Computed values

AgIn5 in Cmmm, -0.8% biaxial strain in the (100) plane by r²SCAN → lattice constant a 4.593 Å, lattice constant b 13.95 Å, lattice constant c 4.525 Å, density 7.812 g/cm³, mean distance to the nearest neighbour 3.179 Å, shortest distance from Ag to its first shell of neighbours 3.179 Å
sulfurous anhydride in No. 41, at 0.5 gigapascals by r²SCAN → hole mass (harmonic mean over directions) 1.960 m_e
Hg1 O6 Ta2 in No. 136, (001) biaxial strain, ε = -1.5% by HSE06 → lattice constant a 4.821 Å, lattice constant c 9.707 Å, density 9.692 g/cm³, mean distance to the nearest neighbour 1.994 Å, shortest distance from Ta to its first shell of neighbours 1.947 Å, longest distance from Ta to its first shell of neighbours 2.025 Å
C6 F1 I2 N3 O6 in No. 5, at 0.5 gigapascals by r2SCAN+D3(BJ) → volume 15.5 Å³/atom
Pt3 Ru1 Si4 Y2 in No. 115 by PBEsol (remark: without LO-TO splitting) → highest zone-center phonon 444 cm-1
titanium in No. 223 by PBEsol+SOC → calculated band gap 0.00 eV [lab value: Ti (P63/mmc): band gap 0 eV (a metal, no gap)]
MnFeCo3PtNi2 in P2/m by TM → magnetic moment 1.54 μB/atom
PbSrPBr in R3m, +1% uniaxial strain along [1-100] by r2SCAN+rVV10 → volume 31.0 Å³/atom
CsRbV2N4 in F-43m, -3.6% biaxial strain in the (001) plane, other dimensions held by r²SCAN → calculated band gap 0.87 eV
Ga4NP2Sb in Pm by PET-MAD-S 1.6 (machine-learned potential) → lowest optical phonon at the zone centre (negative if imaginary) 58.37 cm⁻¹
B1 Fe5 Ge2 in No. 140, (100) biaxial strain, ε = +2% by PBEsol → lattice constant c 4.559 Å, density 8.109 g/cm³, mean distance to the nearest neighbour 2.228 Å, shortest distance from Fe to its first shell of neighbours 2.166 Å, longest distance from Fe to its first shell of neighbours 2.379 Å, strain normal to the (100) plane -1.443 %
C6Br4O6Ru2 in C2/m by HSE06+D3 → shortest distance from O to its first shell of neighbours 1.136 Å, longest distance from O to its first shell of neighbours 1.138 Å